DFT results

hybrid DFT (HSE06) predicts that the (30-2) surface plane of Tl2PbGeS4 in P2_1/c, No. 14 (terminated by S (out of TlPbGeS3), with a half-occupied layer of TlS, Tl0.5Pb0.5Ge0.5S0.5 (out of TlPbGeS3), Tl0.5Pb0.5Ge0.5S2.5 (out of TlPbGeS3), a half-occupied layer of TlS, TlS, TlPbGeS2 (out of TlPbGeS3) and TlPbGeS3 beneath, from the bulk band edges) has a valence band maximum below the vacuum level of 5.79 eV.

r²SCAN+rVV10 with HSE06 band edges gives Vac_Te in AgCuGa2Te2Se2 in C2, No. 5 (Δμ at the growth limit of lowest defect ΔH_f) a formation energy E_f of the defect with charge +2 for a Fermi level at the top of the valence band of 1.70 eV, a formation energy E_f of the defect with charge +1 for a Fermi level at the top of the valence band of 2.35 eV and a formation energy E_f of the defect with charge -2 for a Fermi level at the top of the valence band of 3.36 eV.

hybrid DFT (HSE06) gives the (11-20) surface plane of Rb2PdC2 in P-3m1, No. 164 (Rb2PdC2-terminated, with Rb2PdC2 beneath, from the bulk band edges) a conduction band minimum below the vacuum level of 0.98 eV.

DFT (r2SCAN) predicts that the (112) surface plane of GeSiO4 in I-4, No. 82 (O-terminated, with GeSi beneath, from the bulk band edges) has a conduction band minimum below the vacuum level of 3.35 eV.

r²SCAN+rVV10 predicts that the (100) surface plane of CrAsS4 in C2/m, No. 12 (terminated by 2 S, with CrAs beneath, from the bulk band edges) has a valence band maximum below the vacuum level of 6.30 eV.

DFT (r2SCAN) gives the (10-10) surface plane of ferroelectric lithium metatantalate in R3c, No. 161 (O-terminated, with LiTaO beneath) a mean E_surf of 1.42 J/m2, an occupied surface-state level above the bulk VBM of 0.36 eV, an E_CBM − E_SS (lowest unoccupied surface state) of 0.12 eV and an average isotropic surface stress (positive = tensile) of -0.5 N/m.

DFT (r2SCAN) predicts that the (112) surface plane of ScCo2CP in Cmcm, No. 63 (Co-terminated, with P beneath) has a shift of the outer Co atoms toward the vacuum, relative to the slab midplane of -0.24 Å.

DFT (r2SCAN) gives the (011) surface plane of KCuZrSe3 in Cmcm, No. 63 (Cu-terminated, with 2 Se beneath) a vacuum work function of 4.51 eV.

hybrid DFT (HSE06) gives the (100) surface of SnP2N4 in Cmm2 (ending in half a plane of Sn4N4 over 4 P, from the bulk band edges) a conduction band minimum below the vacuum level of 2.13 eV.

r²SCAN+U predicts that hulsite (Fe3O2(BO3)) has a cell volume per atom of 10.0 A^3/atom. When it is measured, the volume is 9.95 Å³/atom (diffraction).

DFT (r2SCAN) predicts that the (100) surface plane of defect chalcopyrite HgAl2S4 (terminated by a half-occupied layer of S, with a half-occupied layer of S and HgAl2 beneath) has an occupied surface-state level above the bulk VBM of 0.80 eV and an average surface stress (f_xx + f_yy)/2 (positive in tension) of -0.2 N/m.

r²SCAN with HSE06 band edges gives O vacancy in BaLa2O4 in Pnma (site 4c at 0.49 0.25 0.28) (remark: further charges may be stable) a transition level ε(+2/+1) measured from the VBM of 3.09 eV, a transition level ε(+2/+1) measured down from the CBM of 1.45 eV, a transition level ε(+1/0) measured from the VBM of 4.31 eV and a transition level ε(+1/0) measured down from the CBM of 0.23 eV.

hybrid DFT (HSE06) predicts that interstitial H in Sn2O(SO4) in P-421c has a transition level ε(+1/−1) measured from the VBM of 2.78 eV and a transition level ε(+1/−1) measured down from the CBM of 1.81 eV.

hybrid DFT (HSE06) gives the (10-1) surface plane of Sr3Ge2As4 in P2_1/c, No. 14 (Ge-terminated, with GeAs beneath, from the bulk band edges) a conduction band minimum below the vacuum level of 2.81 eV.

DFT (r2SCAN) predicts that the (101) surface plane of CrPd5As in P4/mmm, No. 123 (Pd-terminated, with Pd and CrAs beneath) has a vacuum work function of 4.58 eV.

DFT (r2SCAN) predicts that 3R beta-cuprous thiocyanate in R3m, No. 160 has a ΔH_f of 0.14 eV per atom.

r²SCAN with HSE06 band edges predicts that Zn on Be's site in ZnBeSi2N4 in I-4 (in the growth that favours it most) (remark: further charges may be stable) has an energy of defect formation with the Fermi level at the gap centre of 0.00 eV.

r²SCAN with HSE06 band edges gives Li_Ca in CaAs2O6 in P-31m, No. 162 (Δμ at the growth limit of lowest defect ΔH_f) a formation energy E_f of the defect with charge +3 for a Fermi level at the top of the valence band of 0.01 eV.

DFT (r2SCAN) gives the (110) surface plane of PtAlSi in F-43m, No. 216 (terminated by a half-occupied layer of PtAlSi, with PtAlSi beneath) a surface energy per unit area of 1.52 J/m2.

DFT (r2SCAN) gives the (100) surface plane of Cu2CdSiTe2S2 in C2, No. 5 (terminated by a half-occupied layer of Cu, with Te beneath, from the bulk band edges) a conduction band minimum below the vacuum level of 3.66 eV.

r²SCAN with HSE06 band edges gives Sr_i in strontium gallate in P2_1/c, No. 14 (Δμ at the growth limit of lowest defect ΔH_f) (remark: further charges may be stable) a formation energy E_f of the defect with charge +2 for a Fermi level at the top of the valence band of -6.14 eV.

r²SCAN with HSE06 band edges predicts that Sc_Te in Sc6TeO12 in R-3, No. 148 has a no. of unpaired e⁻ (charge 0) of 1, a no. of unpaired e⁻ (charge -1) of 0.00, a no. of unpaired e⁻ (charge -2) of 1 and a no. of unpaired e⁻ (charge -3) of 0.00.

r²SCAN with HSE06 band edges predicts that Si on Ga's site in GaAl3N4 in Pmn21 has a transition level ε(+1/0) measured from the VBM of 4.91 eV and a transition level ε(+1/0) measured down from the CBM of 0.06 eV.

hybrid DFT (HSE06) predicts that the (N_O + H_i) complex in rutile germanium(IV) oxide (remark: N_O–H_i(+6) can rearrange into a lower defect; N_O–H_i(+6) may not be converged; the host may rearrange around N_O–H_i(+6)) has a magnetic moment (q = +6) of 0 μB.

DFT (r2SCAN) predicts that the (10-11) surface plane of Au2InGa2 in P6_3/mmc, No. 194 (InGa-terminated, with Au beneath and, on the other side, Ga-terminated, with Ga beneath) has a mean E_surf of 0.91 J/m2 and an average isotropic surface stress (positive = tensile) of 0.0 N/m.

DFT (r2SCAN) predicts that the (110) surface plane of NaCl-type cerium(III) nitride (terminated by a half-occupied layer of CeN, with CeN beneath) has a vacuum work function of 1.90 eV.

r²SCAN+U gives the (100) surface of Fe2TiO5 in Cmcm (ending in Fe2TiO5 over Fe2TiO5) a shift of the outer Ti atoms toward the vacuum, relative to the slab midplane of -0.14 Å and a shift of the outer Fe atoms toward the vacuum, relative to the slab midplane of -0.06 Å.

DFT (r2SCAN) gives the (Vac_Hf + H_i) complex in ferroelectric orthorhombic hafnium(IV) oxide (remark: v_Hf(-4) may not be converged; v_Hf can rearrange into a lower defect) an E_bind ((Vac_Hf–H_i)[−3] formed from Vac_Hf[−4] + H_i[+1], positive = bound) of 2.43 eV.

DFT (r2SCAN) predicts that the (110) surface plane of Y3Au2 in P4/mbm, No. 127 (terminated by a half-occupied layer of Y, with Y beneath) has a vacuum work function of 3.25 eV.

r²SCAN+rVV10 gives the (10-12) surface of BaAuP in P63/mmc (ending in AuP over 2 Ba) an average surface stress (f_xx + f_yy)/2 (positive in tension) of 0.2 N/m.

r²SCAN+U predicts that a neutral O vacancy in Y2MoO5 in Pnma (site 4c at 0.0 0.25 0.93, O-rich) has a defect formation energy of 5.10 eV.

DFT (r2SCAN) gives the (001) surface plane of luberoite (Pt5Se4) (Pt-terminated, with 2 Se beneath) a shift of the outer Pt atoms toward the vacuum, relative to the slab midplane of -0.20 Å.